| Compound | Symmetry | Case | Method | Remark | Result | expt. |
|---|---|---|---|---|---|---|
| C-type Y2O3 | - | - | r2SCAN0 | - | isotropic shear modulus 70.1 GPa; isotropic Young's modulus 183 GPa; isotropic Poisson's ratio 0.304; elastic constant C11 233 GPa; elastic constant C12 117 GPa; elastic constant C13 117 GPa | shear modulus 65.9 GPa (ceramic, dynamic elastic sphere resonance), Young's modulus 170 GPa (ceramic), Poisson's ratio 0.3 (cubic, 293 to 1273 K), C11 223.6 GPa (single crystal, 295 K, Brillouin spectroscopy), C12 101 GPa (cubic, single crystal, 298 K) |
| argutite (GeO2) | - | - | PBE0 | - | elastic constant C33 604 GPa; elastic constant C44 158 GPa; elastic constant C66 263 GPa | C33 599.4 GPa (single crystal, ultrasonics), C44 161.5 GPa (rutile structure, 298 K), C66 258.4 GPa (single crystal, ultrasonics) |
| TlSe-type TlS | - | - | B3LYP | - | volume 29.8 Å³/atom | volume 25.76 Å³/atom (diffraction) |
| gamma-Ge3N4 | Fd-3m, no. 227 | - | PBE0 | - | volume 9.8 Å³/atom | - |
| tolbachite (CuCl2) | - | - | vdW-DF-cx | in its own antiferromagnetic order | net moment 0.00 μB/atom | - |
| rock-salt KBr | - | - | BEEF-vdW | - | isotropic shear modulus 8.07 GPa; isotropic Young's modulus 20.3 GPa; isotropic Poisson's ratio 0.259; elastic constant C11 32.9 GPa; elastic constant C12 4.6 GPa; elastic constant C13 4.6 GPa | shear modulus 7.2 GPa (rocksalt), Young's modulus 26.9 GPa (cubic, single crystal), Poisson's ratio 0.28 (polycrystal, 298 K), C11 34.76 GPa (NaCl structure, single crystal, 298 K, adiabatic, ultrasonic), C12 5.8 GPa (NaCl type, single crystal, 298 K, adiabatic) |
| Cs2Sb | Pnma, no. 62 | geometry: r2SCAN-rVV10 | HISS | - | calculated band gap 1.01 eV | - |
| YTe3 | Cmcm, no. 63 | - | LAK | - | longitudinal speed of sound 3.06 km/s; transverse speed of sound 1.62 km/s; Debye temperature 149 K | Debye temperature 184 K (in the charge-density-wave state, from the low-temperature heat capacity, on a single crystal) |
| W5B21 | P6_3/m, no. 176 | - | PET-MAD, Reuss's bound at 300 K, on a structure that the potential relaxed and DFT didn't | - | bulk modulus 279 GPa | - |
| UB4 | P4/mbm, no. 127 | - | B3LYP | in its own antiferromagnetic order | net moment 0.00 μB/atom | - |
| RbClO3 | R3m | - | vdW-DF-cx | - | volume 17.4 Å³/atom | volume 17.51 Å³/atom (diffraction) |
| rock-salt TbN | - | - | optB86b-vdW | 4f levels left out | calculated band gap 0.00 eV | - |
| Li2In2SiS6 | Cc | - | LAK | - | calculated least direct gap 2.85 eV | band gap 3.61 eV (powder) |
| delta-TiH2 | Fm-3m, no. 225 | - | r2SCANh | - | volume 7.1 Å³/atom | volume 7.25 Å³/atom (diffraction) |
| marcasite-type FeSe2 | Pnnm, no. 58 | - | vdW-DF2 | - | volume 18.8 Å³/atom | volume 16.51 Å³/atom (148 K, diffraction) |
| B1 GdN | - | - | DFT (PBEsol) | - | volume 14.9 Å³/atom | volume 15.62 Å³/atom (diffraction) |
| chalcopyrite CdGeAs2 | I-42d, no. 122 | geometry: r2SCAN-rVV10 | G₀W₀@HSE06 | - | calculated band gap 0.62 eV | band gap 0.53 eV (0 K) |
| NaBaP3O9 | P2_12_12_1, no. 19 | - | RPBE | - | calculated least direct gap 5.28 eV | - |
| PtS | P42/mmc | - | AM05 | - | volume 18.3 Å³/atom | volume 18.36 Å³/atom (diffraction) |
| SrB4O7 | Pmn2_1, no. 31 | - | AM05 | - | lattice constant a 10.742 Å; lattice constant b 4.432 Å; lattice constant c 4.242 Å | a = 10.706, b = 4.431, c = 4.237 Å (diffraction, on the paper's own axes) |
| Ni2TaAl | Fm-3m | - | DFT (r2SCAN) | - | cohesive energy 5.66 eV per atom | - |
| palladosilicide (Pd2Si) | - | - | OFR2 | - | volume 14.0 Å³/atom | volume 13.94 Å³/atom (diffraction) |
| zinc-blende CuBr | - | - | AM05 | - | calculated least direct gap 0.52 eV | band gap 2.94 eV (cubic, 300 K, direct) |
| MnGeP2 | I-42d, no. 122 | - | revPBE+D3 | D3 may have made this false | spin moment of Mn 3.23 μB | - |